DFT results

## orthorhombic tridymite (SiO2) in C2221
non-SCC DFTB (tight binding) results
volume: 13.9 Å³/atom
experiment: volume = 15.08 Å³/atom (diffraction)

## ordered CdSe0.25Te0.75 in R3m
DFT-LDA results
volume: 32.0 Å³/atom

## cubic ZnS
Stillinger-Weber (force field) results
volume: 19.7 Å³/atom
experiment: volume = 19.84 Å³/atom (diffraction)

## V8Al2C3N3 in P3m1
PET-OMat-S (machine-learned potential) results
volume: 10.4 Å³/atom

## ZnLu2S4 in Fd-3m
GGA-PBEsol results
volume: 21.8 Å³/atom

## ordered HgSe0.5Te0.5 in R-3m, P = 0.5 GPa
GGA-PBE results
volume: 26.5 Å³/atom

## TeSi3O8 in C2
GGA-PBE results
volume: 16.0 Å³/atom

## VMo2HfO8 in P-4m2
r²SCAN results
volume: 11.9 Å³/atom

## 14H-SiC, uniaxially strained by +0.8% along [11-20]
PET-MAD-S 1.6 (machine-learned potential) results
volume: 10.4 Å³/atom
experiment: unstrained SiC (P3m1): volume = 10.35 Å³/atom (diffraction)

## In6TeO12 in R-3
GGA-PBEsol results
volume: 12.4 Å³/atom

## Zn2HgSTe2 in P3m1
Stillinger-Weber (force field) results
volume: 26.7 Å³/atom

## ZrSi3Ge4 in P3m1
GGA-PBE results
volume: 23.7 Å³/atom

## TaNbN2 in P-6
GGA-PBE results
volume: 11.5 Å³/atom

## In in I41/amd
r²SCAN results
volume: 27.4 Å³/atom
experiment: In (I4/mmm): volume = 25.49 Å³/atom (diffraction)

## ordered HgS0.5Se0.5 in R-3m
GGA-PBEsol results
volume: 21.6 Å³/atom

## Cu2AuAg in Pmm2, -0.5% biaxial strain in the (001) plane
PET-MAD-S 1.6 (machine-learned potential) results
volume: 14.7 Å³/atom

## Sc4YN5 in I4/m, +1% (110) biaxial strain
r²SCAN results
volume: 12.3 Å³/atom

## ordered Mg0.5Zn0.5O in P-4m2, -1.2% (001) biaxial strain
rigid-ion Morse (force field) results
volume: 11.8 Å³/atom

## ordered PdIn1.25Ga0.75 in P-43m
MACE-MPA-0 (machine-learned potential) results
volume: 21.1 Å³/atom

## Ga6NP5 in C222
GGA-PBE results
volume: 19.1 Å³/atom

## awaruite (FeNi3)
r²SCAN results
volume: 10.9 Å³/atom
experiment: volume = 11.14 Å³/atom (diffraction)

## GeSc2Se2Te2 in Imm2, -2% (001) biaxial strain
PET-MAD-S 1.6+D3(BJ) (machine-learned potential) results
volume: 25.4 Å³/atom

## Ti2Sn2S7Se in P3m1, +1.6% uniaxial strain along [1-100]
PET-OMat-S+D3(BJ) (machine-learned potential) results
volume: 21.3 Å³/atom

## ZrPb2GeO6 in Amm2, -3.6% (100) biaxial strain
r²SCAN results
volume: 13.2 Å³/atom

## NbFeSr2O6 in P4/mmm
MACE-MPA-0 (machine-learned potential) results
volume: 13.2 Å³/atom

## ordered Zr0.25Hf0.75O2 in Pmmm
GGA-PBEsol results
volume: 12.4 Å³/atom

## RbCuScN2 in P-4m2, +3% uniaxial strain along [100]
SevenNet-l3i5 (machine-learned potential) results
volume: 19.4 Å³/atom

## ordered Hf0.5Zr0.5O2 in Pc
GGA-PBEsol results
volume: 11.1 Å³/atom

## CuPt-ordered In0.5Ga0.5As, uniaxially strained by +1.5% along [0001]
SevenNet-0+D3(BJ) (machine-learned potential) results
volume: 25.9 Å³/atom

## Ba2PbTiO6 in Fm-3m
SevenNet-l3i5+D3(BJ) (machine-learned potential) results
volume: 14.5 Å³/atom

## GeSiN2O in Cc, uniaxially strained by +1% along [010]
GGA-PBEsol results
volume: 13.0 Å³/atom

## L12 InAg3
GGA-PBE results
volume: 19.0 Å³/atom
experiment: volume = 17.79 Å³/atom (diffraction)